Simulation summary

Q: What does PBEsol+D3(BJ) give for trigonal Mg2BaSb2 (P-3m1)?
A: The mean atomic volume is 30.2 A^3/atom.
Experimentally, it has a volume of 31.92 Å³/atom (diffraction).

Task: estimate the SevenNet-l3i5 (machine-learned potential) result for hexagonal NiSb.
Answer: mean atomic volume 17.5 A^3/atom
In experiments on it, the volume is 17.22 Å³/atom (diffraction).

Task: estimate the GGA-PBEsol result for Hg4Se3S (P-43m).
Answer: mean atomic volume 28.1 A^3/atom

Task: estimate the GGA-PBEsol result for orthorhombic TiSiO4 (Cmmm).
Answer: mean atomic volume 9.1 A^3/atom

Q: What does MACE-MPA-0 (machine-learned potential) give for CdTe?
A: The mean atomic volume is 36.8 A^3/atom.
Experiment gives it a volume of 34.01 Å³/atom (diffraction).

Q: What does PET-OMAD-S (machine-learned potential) give for monoclinic In2Na2SeS3 (Cm)?
A: The mean atomic volume is 21.5 A^3/atom.

Q: What does r2SCAN meta-GGA give for infinite-layer CuCaO2?
A: The mean atomic volume is 11.6 A^3/atom.

Q: What does CHGNet 0.3.0 (machine-learned potential) give for L12 Cu3Pd (Pm-3m)?
A: The mean atomic volume is 12.8 A^3/atom.
Experimentally, it has a volume of 12.56 Å³/atom (diffraction).